When Ag2Co5Cu (space group Cmmm, no. 65) is calculated with MS-B86bl, the mean density of states in a window of roughly ±0.2 eV centred on E_F is 0.579 states/eV per atom, the spin polarisation in the vicinity of the Fermi level is -53.28 % and the maximum site-projected spin moment is 1.870 Bohr magnetons.
When GaNi5P (space group P4/mmm, no. 123) (-0.8% isotropic strain within the (100) plane) is calculated with r2SCAN+rVV10, the mean density of states in a window of roughly ±0.2 eV centred on E_F is 0.163 states/eV per atom, the E_strain is 1.495 meV per atom and the direction-averaged in-plane stress σ_ip (positive for tension) is -2.738 GPa.
We ran optB88-vdW on AlAu (space group P21/m, no. 11) (uniaxially strained by +1% along [001]) and found that its mean density of states in a window of roughly ±0.2 eV centred on E_F is 0.235 states/eV per atom.
We ran BEEF-vdW on CuMgO4Zn2 (space group I-42m, no. 121) and found that its mean density of states in a window of roughly ±0.2 eV centred on E_F is 0.672 states/eV per atom, its spin polarisation in the vicinity of the Fermi level is -98.29 % and its maximum site-projected spin moment is 0.553 Bohr magnetons.
We ran MN15-L on InPt3 (space group I4/mmm, no. 139) (uniaxially strained by +2.4% along [110]) and found that its mean density of states in a window of roughly ±0.2 eV centred on E_F is 0.704 states/eV per atom and its mean Fermi velocity ⟨v_F⟩ is 4.084 10⁵ m/s.
When GeMgMn (space group I4mm, no. 107) is calculated with GGA-PBEsol, the mean density of states in a window of roughly ±0.2 eV centred on E_F is 0.398 states/eV per atom, the mean Fermi velocity ⟨v_F⟩ is 1.575 10⁵ m/s, the spin polarisation in the vicinity of the Fermi level is -69.17 % and the maximum site-projected spin moment is 1.001 Bohr magnetons. When GeMgMn (P4/nmm) is measured, the ordered moment is 3.3 μB (powder, for Mn, 2 K, neutron diffraction).
We ran rev-vdW-DF2 on Hf2MgPt4Zn (space group R-3m, no. 166) (uniaxially strained by +2.4% along [0001]) and found that its mean density of states in a window of roughly ±0.2 eV centred on E_F is 0.501 states/eV per atom.
We ran MS-PBEl on Co4MoRhRuTa (space group Amm2, no. 38) and found that its mean density of states in a window of roughly ±0.2 eV centred on E_F is 0.691 states/eV per atom.
We ran optB88-vdW on iron disilicide (FeSi2) (space group I4/mmm, no. 139) and found that its mean density of states in a window of roughly ±0.2 eV centred on E_F is 0.884 states/eV per atom, its mean Fermi velocity ⟨v_F⟩ is 2.650 10⁵ m/s, its spin polarisation in the vicinity of the Fermi level is -54.66 % and its maximum site-projected spin moment is 0.658 Bohr magnetons.
We ran OFR2 on Ba2IrO4 (space group I4/mmm) and found that its mean density of states in a window of roughly ±0.2 eV centred on E_F is 0.539 states/eV per atom.
We ran r2SCAN meta-GGA on Hg8Ag (space group I4/mmm) and found that its mean density of states in a window of roughly ±0.2 eV centred on E_F is 0.296 states/eV per atom.
When In3P2As (space group Immm) is calculated with r2SCAN meta-GGA, the mean density of states in a window of roughly ±0.2 eV centred on E_F is 0.510 states/eV per atom.
When Al2Mo2Ti (space group P4/mbm, no. 127) is calculated with GGA-PBEsol, the mean density of states in a window of roughly ±0.2 eV centred on E_F is 0.386 states/eV per atom, the G_VRH is 109.6 GPa, the Young's modulus E in the Hill approximation is 272.5 GPa, the elastic constant C11 is 294.7 GPa, the elastic constant C12 is 118.8 GPa and the elastic constant C13 is 113.8 GPa.
When NiAgGa4 (space group P4/mmm) (-3% uniaxial strain along [001], other dimensions held) is calculated with r2SCAN meta-GGA, the mean density of states in a window of roughly ±0.2 eV centred on E_F is 0.314 states/eV per atom and the stress along the uniaxial loading direction (positive for tension) is -3.682 GPa.
When Fe2MnNi5Pt2 (space group P4/mmm, no. 123) (uniaxially strained by +1% along [100]) is calculated with r2SCAN meta-GGA, the mean density of states in a window of roughly ±0.2 eV centred on E_F is 0.933 states/eV per atom, the spin polarisation in the vicinity of the Fermi level is -57.94 % and the maximum site-projected spin moment is 3.643 Bohr magnetons.
We ran r2SCAN meta-GGA on CdIr2Nd (space group Pmma, no. 51) and found that its mean density of states in a window of roughly ±0.2 eV centred on E_F is 0.830 states/eV per atom.